DFT results

| compound | space group | case | method | remark | result | measured |
|---|---|---|---|---|---|---|
| Cs2Pb2Br3Cl3 | R-3m | 2 + 2 superlattice | PET-OMat-S (machine-learned potential) | - | formation energy per atom -1.57 eV/atom | - |
| Fe2PtNi | P4/mmm, No. 123 | 3/3 SL | RPBE | - | density of states N(E) averaged over approximately EF ± 0.4 eV 0.804 states/eV per atom; spin polarization near the Fermi level -52.42 %; max. atomic spin moment ms 2.865 μB | - |
| MoTiSe2S2 | P-6m2, No. 187 | 2/2 SL | PBE+D3(BJ) | - | calculated energy gap 0.00 eV | - |
| half-Heusler LuPtBi | F-43m | - | r²SCAN | - | density of states N(E) averaged over approximately EF ± 0.4 eV 0.077 states/eV per atom | - |
| WMoO6 | P4mm, No. 99 | 1/1 SL | SevenNet-0 (machine-learned potential) | - | mean atomic volume 14.5 Å³/atom | - |
| ZrHf2CN2 | P3m1, No. 156 | - | GGA-PBEsol | - | mean atomic volume 11.8 Å³/atom | - |
| Ta4NiCo | P4/nmm, No. 129 | 2/2 SL | GGA-PBEsol | - | calculated energy gap 0.00 eV | - |
| SbGaSe2Te | - | sheet | LDA | doubtful: the gap is so narrow that the bands may be crossed or inverted | calculated energy gap 0.04 eV | - |
| gallium monoselenide | - | 2D form, double layer, interlayer rotation 180°, Se at the Ga top site | HSE06@PBE | - | ionisation energy 5.90 eV | - |
| VMoSSeTe2 | P3m1 | 1 + 1 superlattice | GGA-PBEsol | - | magnetic moment 0.13 μB per atom | - |
| tetragonal barium metatitanate | P4mm, No. 99 | - | PET-MAD-S 1.6 (machine-learned potential) | - | mean atomic volume 12.9 Å³/atom | volume 12.81 Å³/atom (298 K, diffraction) |
| CoNi2Fe2 | P4/n, No. 85 | 2/2 SL | WC | - | calculated energy gap 0.00 eV | - |